Calculated properties

r2SCAN gives V4ZnGa9 [Cmmm] a formation energy of -0.28 eV/atom.

r2SCAN predicts that Nb$_5$Mo$_3$ [Im$\bar{3}$m] has a density of 9.22 g/cm³, an energy above competing phases of 23 meV/atom, a cohesive energy of 6.20 eV/atom and a states at Fermi level of 0.84 per eV per atom.

HSE06 gives molybdomenite (lead selenite) a theoretical band gap of 4.17 eV. When it is measured, the band gap is 3.17 eV.

r2SCAN+U predicts that LiTiWO$_4$ [P4$_1$22] has a theoretical least direct gap of 1.77 eV and a theoretical band gap with spin-orbit coupling of 1.58 eV.

HSE06 gives K$_7$GeO$_4$(PO$_4$) [P2$_1$] a volume of 18.8 Å³/atom.

r2SCAN predicts that TaWCN [Pmm2] has a bulk modulus of 379 GPa.

perturbation theory (r2SCAN) predicts that B$_2$CS [I$\bar{4}$2d] has an electronic permittivity, as AMSET was given it of 7.4.

r2SCAN predicts that copper(I) borate [R$\bar{3}$c] has an electronic permittivity behind the polarons of 5.56.

r2SCAN predicts that Hf$_3$TlC$_2$ [P6$_3$/mmc] has a resistivity at 300 K of a square wire 8 nm wide in r2SCAN of 24.7 μΩ cm.

Boltzmann equation in r2SCAN+rVV10 predicts that praseodymium oxysulfide [P$\bar{3}$m1] (temperature: 300) has a mean lattice thermal conductivity in r2SCAN with dispersion forces at 300 K of 15.9 W/(m K), a lattice thermal conductivity in its worst direction at 300 K by the Boltzmann equation in r2SCAN of 12.25 W/(m K), a ratio of the best direction's lattice thermal conductivity to the worst's at 300 K by the Boltzmann equation in r2SCAN of 1.45, a mean width of the phonons, as a share of their frequency, at 300 K by the Boltzmann equation in r2SCAN of 1.00 % and a share of the lattice thermal conductivity that is tunnelling between modes at 300 K by the Boltzmann equation in r2SCAN of 0.00 %.

the Bethe-Salpeter equation (on r2SCAN's bands) predicts that lead fluosilicate [P$\bar{1}$] has a binding energy of the lowest singlet exciton by the Bethe-Salpeter equation of 1.444 eV, a height of the lowest singlet exciton above the lowest triplet of 1041.6 meV, a best-polarised oscillator strength of the first bright exciton of 20.2 per nm³, a total oscillator strength of the first bright exciton of 6.73 per nm³, a separation of the lowest singlet from the first that isn't dark of 91 meV and a height of the first bright exciton above the lowest singlet of 91 meV.

PBEsol predicts that ScRu$_2$Ge$_2$ [I4/mmm] has a bulk modulus of 157 GPa.

r2SCAN gives CoIr$_2$Sn$_3$ [Amm2] a largest atomic moment of 1.05 μB, a magnetisation of 0.00 T, a size of the spin polarisation at Fermi level of 0.00 % and a lead of parallel spins over the best other order of -42 meV per magnetic atom.

r2SCAN, harmonic predicts that MgGa$_6$Al$_5$Nb$_3$O$_{24}$ [Cm] has a lowest optical phonon at Γ (negative if imaginary) by r2SCAN of 55 cm⁻¹, a highest phonon at Γ without the LO shift by r2SCAN of 850 cm⁻¹, a lowest phonon among the waves that double the cell (negative if imaginary) by r2SCAN of 35 cm⁻¹, a most imaginary phonon (negative, or 0 if there is none) by r2SCAN of 0 cm⁻¹, a top of the phonon spectrum by r2SCAN of 864 cm⁻¹ and a mean phonon frequency by r2SCAN of 422 cm⁻¹.

r2SCAN gives Re$_4$Os$_4$Ge$_{13}$ [C2/c] a density of 12.63 g/cm³, an energy above competing phases of 76 meV/atom and a cohesive energy of 5.35 eV/atom.

r2SCAN gives the (100) surface of CdSe [Pa-3] an ionization potential of 5.94 eV. As measured, CdSe (P63mc) has an ionisation energy of 6.62 eV (photoemission).